Simulation summary

SCAN gives an ultrathin sheet of GaIn<sub>2</sub>S<sub>3</sub> (remark: doubtful) an ionization energy of 6.48 eV.

PBE gives ZnSnO3 [R32] a lattice constant a of 5.346 Å and a lattice constant c of 14.42 Å.

PBE gives a Mg<sub>Au</sub> center in Cu<sub>2</sub>AuAsS<sub>4</sub> [#111] (1 out of 4) (remark: doubtful: the average over energy may be far from the value at the Fermi level itself, and can even change the other way) a density of states within about 0.4 eV of the Fermi level of 0.452 states/eV per atom.

PBE gives MnVO4 [P21/c] a lattice constant a of 5.360 Å, a lattice constant b of 4.539 Å, a lattice constant c of 5.396 Å, a density of 4.743 g/cm³, a mean distance to the nearest neighbour of 1.895 Å and a β of the conventional cell of 115.0 °.

PBE+D3(BJ) gives a neutral Al vacancy (site 2 of 3) in InAl3O6 [R3] (40-atom cell) a net spin moment of the cell of 2.999 μB and a largest spin moment on one atom of 0.423 μB.

PBE+D3(BJ) predicts that a Se<sub>Cl</sub> center in CdCl2-type nickel chloride [#166] (7.14% Se doping, -4.5% biaxial strain in the (0001) plane) has a net spin moment of the cell of 13 μB and a largest spin moment on one atom of 1.412 μB.

When V2O5 (Pmmn) is measured, the electron affinity is 6.46 eV. LDA gives orthorhombic vanadium pentoxide (010) [#59] (17.4 Å slab) an electron affinity of 6.06 eV.

PBE gives the (110) surface of NbMoCr2N2 [P4mm] (8.5 Å film) (remark: doubtful) a calculated band gap of 0.00 eV.

PBE+D3(BJ) gives Mo<sub>4</sub>SSe<sub>7</sub> [#8] a lattice constant a of 25.95 Å, a lattice constant b of 3.261 Å and a lattice constant c of 5.647 Å.

PBE+D3(BJ) gives a sheet of BeSiCTe [R3m] (2 layers) a mean distance to the nearest neighbour of 2.020 Å, a height between the outermost atoms of 9.745 Å and a mean spacing of the layers of 6.265 Å.

PBEsol gives the (110) surface of IrCoAl2 [P4/mmm] (8.3 Å film) a calculated band gap of 0.00 eV.

PBE gives a P<sub>Se</sub> center in pyrite-type palladium diselenide (1 out of 16) a density of states within about 0.4 eV of the Fermi level of 0.571 states/eV per atom.

PBE gives HfZrTi2O8 [P1] an energy of formation of -3.26 eV/atom.

LDA predicts that a (100)-oriented film of WGeSi (thickness ≈ 8 Å, Sn substituted for the outermost Ge) has a density of states within about 0.2 eV of the Fermi level of 0.554 states/eV per atom.

Experiment gives ZnBaAsF (P4/nmm) a = 4.235, c = 9.543 Å (powder XRD). PBEsol predicts that ZnBaAsF [#129] has a lattice constant a of 4.202 Å and a lattice constant c of 9.430 Å.

WC gives a neutral La vacancy in LaCu2Ge2 [I4/mmm] (25-atom cell) a density of states within about 0.4 eV of the Fermi level of 0.340 states/eV per atom.

When SiC (hexagonal, P63mc) is measured, the mean surface energy is 3 J/m². LDA predicts that a (10-10)-oriented surface of silicon carbide (SiC) [#194] (7.4 Å slab) has a surface energy of 3.61 J/m2.

PBEsol gives a N<sub>O</sub> center (site 6 of 6) in SnMgGeO<sub>5</sub> [#38] (1 out of 30) a net spin moment of the cell of 1 μB and a largest spin moment on one atom of 0.786 μB.

PBE predicts that a (11-20)-oriented surface of gallium oxide (Ga<sub>2</sub>O<sub>3</sub>) [#148] (7.6 Å slab) has a mean distance to the nearest neighbour of 1.860 Å, a distance between the film's outermost nuclei of 7.230 Å and a shortest distance between two atoms of 1.782 Å.

Measurements on MgGeN2 (Pna21) find a band gap of 4.28 eV (film, optical transmittance). HSE06@PBE gives wurtzite-derived magnesium germanium nitride (100) (13.7 Å slab) a calculated smallest direct gap of 2.749 eV.

revPBE gives ZnAg<sub>3</sub> [#221] (remark: doubtful) a density of states within about 0.2 eV of the Fermi level of 0.264 states/eV per atom.

LDA gives a sheet of SrSbSe2F [P4/nmm] (2 layers) a work function of 5.11 eV.

HSE06 predicts that Cd2SnGeO6 [R3] has a calculated widest gap near the Fermi level of 2.188 eV and a calculated gap between filled and empty levels of 2.188 eV.

PBEsol gives a (110)-oriented film of silicon disulfide (SiS<sub>2</sub>) (thickness ≈ 14 Å, Te substituted for the outermost S) an electron affinity of 4.17 eV.